DFT results

Calculations on a (100)-oriented surface of tetragonal ordered In0.5Al0.5Sb (P-4m2) (d_slab = 6.7 Å) with PBEsol (remark: doubtful) yield a vacuum work function of 4.7 eV.
With LDA, we obtain for Mo2RhNi (Pmmm) (remark: doubtful: it includes the strain energy of another functional's geometry) a formation energy of -0.1 eV atom⁻¹.
With PBEsol, we obtain for a neutral La interstitial in tetragonal La2ScRh4P3 (P-4m2) (supercell size: 30 atoms, reference: pure elements) a formation energy E_f of 4.6 eV.
Calculations on D024 ZrPt3 (P63/mmc) with PET-OMAD-S (machine-learned potential) yield a formation energy of -1.1 eV atom⁻¹. Measurements on it find a formation enthalpy of -552 kJ/mol (298 K).
Calculations on the (010) surface of CuSnBiSe3 (P21/m) (8.1 Å film) with HSE06 yield a computed smallest valence-to-conduction band gap at the same k-point of 1.220 eV.
With rVV10, we obtain for Cd on the Se site (site 1 of 2) in β-selenium dioxide (1 of 16 replaced) a ΔE_sub of 0.1 eV.
Calculations on F on the O site (site 2 of 3) in kagome-staircase nickel orthovanadate (1 of 16 replaced) with HSE06 (remark: doubtful) yield a computed max. energy gap near E_F of 2.677 eV, a computed ε(lowest unoccupied) − ε(highest occupied) of 2.677 eV, a M_tot per cell of 11 μB and a maximum atom-resolved spin moment of 1.705 μB. Experimentally, undoped Ni3V2O8 (Kagome staircase, Cmce) has a band gap of 2.29 eV (single crystal, 300 K, optical absorption).
With LDA, we obtain for a (11-20)-oriented surface of trigonal La3Te2S (P-3m1) (d_slab = 8.6 Å) (remark: doubtful: it includes the strain energy of another functional's geometry) a surface energy σ of 0.9 J/m^2.
Calculations on monoclinic CdSnAsSb (Cc) with r2SCAN yield a formation energy of -0.1 eV atom⁻¹.
With optB88-vdW, we obtain for Fe on the Si site in A15 trichromium silicide (dopant: Fe, 12.5%) a DOS within ~0.4 eV of E_F of 0.784 states/eV per atom, a degree of spin polarisation around E_F of -3.12 %, a M_tot per cell of 2.084 μB and a maximum atom-resolved spin moment of 1.514 μB.
With TM, we obtain for monoclinic Au2SiO3 (Cc) (remark: doubtful: it includes the strain energy of another functional's geometry) a formation energy of -1.1 eV atom⁻¹.
With PBEsol, we obtain for Se on the P site in tetragonal BaPdCu5P2 (P4/mmm) (1 of 8 replaced) a ΔE_sub of -0.2 eV.
With rev-vdW-DF2, we obtain for triclinic Ge2ZrSnS2Se6 (P1) an atomic volume of 24 Å^3/atom.
Calculations on a (100)-oriented surface of orthorhombic ordered W0.75Mo0.25C (Imm2) (d_slab = 7.2 Å) with MVS yield a computed E_gap of 0.0 eV.
With PBEsol, we obtain for a (0001)-oriented surface of hexagonal Mn3Ni (P6_3/mmc) (d_slab = 7.8 Å) a vacuum work function of 5.4 eV.
Calculations on Zn substituting for Al (6-fold site) in Y3Ag2Al7 (C2/m) (1 in 21) with PBEsol yield a ΔE_sub of 0.2 eV.
Calculations on a neutral vacant Al site in tetragonal Pt2Al (I4/mmm) (27-site supercell) with HSE06 yield a DOS within ~0.4 eV of E_F of 0.302 states/eV per atom.
Calculations on B on the C site in trigonal KNiAu3C6N6 (P312) (1 of 12 replaced) with r2SCAN yield a M_tot per cell of 3 μB and a maximum atom-resolved spin moment of 1.696 μB.
Calculations on monoclinic indium(III) chloride (C2/m) with LDA (remark: doubtful: it includes the strain energy of another functional's geometry) yield a formation energy of -1.3 eV atom⁻¹. When InCl3 (C2/m) is measured, the formation enthalpy is -128.5 kcal/mol (298 K).
With r2SCAN, we obtain for Sc substituting for W in wolframite-type MgWO4 (P2/c) (1 in 4) a ΔE_sub of 3.8 eV.
Calculations on a (0001)-oriented surface of trigonal AsTe2 (P-3m1) (d_slab = 10.9 Å) with r2SCAN yield a DOS within ~0.2 eV of E_F of 1.097 states/eV per atom.
Calculations on trigonal HfZrSn (P31m) with r2SCAN yield a DOS within ~0.4 eV of E_F of 0.540 states/eV per atom.
With PET-OMAD-S (machine-learned potential), we obtain for monoclinic Mg2Ir3Zn6 (C2/m) a G_Hill of 37.09 GPa, a Young's modulus (Voigt–Reuss–Hill average) of 102.3 GPa, a Poisson's ratio (Voigt–Reuss–Hill average) of 0.379, a v_L (polycrystal) of 4.180 km/s, a transverse acoustic velocity v_T in polycrystalline form of 1.842 km/s and a Debye temperature from elastic wave velocities of 256.6 K.
With LDA, we obtain for Na on the Mo site in cubic Mo3Al2C (P4_132) (1 of 12 replaced) a DOS within ~0.4 eV of E_F of 0.541 states/eV per atom.